DFT results

We ran DD-r2SCANH+SOC on Zn2Ga2O5 (space group R3m) (+3% biaxial strain in the (10-10) plane, other dimensions held) and found that its calculated band gap is 3.58 eV.
We ran PBEsol on SiSn (space group P63mc) ((0001) in-plane biaxial strain of +1%) and found that its calculated band gap is 0.17 eV.
We ran WC on TaNiSi (space group F-43m) (under 20 GPa) and found that its calculated band gap is 0.00 eV.
When ZnAlNO (space group Pmc21) is calculated with r2SCAN, the calculated band gap is 2.50 eV.
When NiAu3 (space group P4/mmm) (-4.5% (001) biaxial strain, out-of-plane dimension fixed) is calculated with HSE06, the calculated band gap is 0.00 eV.
When BaAg2Si2 (space group I4/mmm) is calculated with LDA, the calculated band gap is 0.00 eV.
When CoV2S6 (space group C2/m) is calculated with r2SCAN+D3(BJ), the calculated band gap is 0.00 eV.
We ran r2SCAN on ScIn2AlN4 (space group R-3m) and found that its calculated band gap is 2.19 eV.
When Na2CaSnBr6 (space group R3) is calculated with HSE06, the calculated band gap is 4.23 eV.
We ran HISS on V2Al (space group Cmcm) (+3% (010) biaxial strain, out-of-plane dimension fixed) and found that its calculated band gap is 0.00 eV.
When MgZrIrIn (space group F-43m) (+3% uniaxial strain along [110], other dimensions held) is calculated with HSE06, the calculated band gap is 0.98 eV.
When In2CdF4 (space group I4/mmm) is calculated with PBEsol0, the calculated band gap is 1.79 eV.
When GaTaO4 (space group Cmmm) (+1% uniaxial strain along [100]) is calculated with GW (G0W0@PBE), the calculated band gap is 3.41 eV. When unstrained GaTaO4 (P2/c) is measured, the band gap is 4.61 eV (powder, diffuse reflectance).
When GaAl2N3 (space group P3m1) is calculated with r2SCAN0, the calculated band gap is 5.37 eV. Experiment gives GaAl2N3 (alloy, P63mc) a band gap of 4.87 eV (film, optical transmittance and reflectance).
When Lu2Pb2O7 (space group Fd-3m) (in the Lu2Sn2O7 lattice) is calculated with HSE06, the calculated band gap is 2.63 eV.
We ran PBEsol on K2SnSe3 (space group P-1) and found that its calculated band gap is 1.61 eV.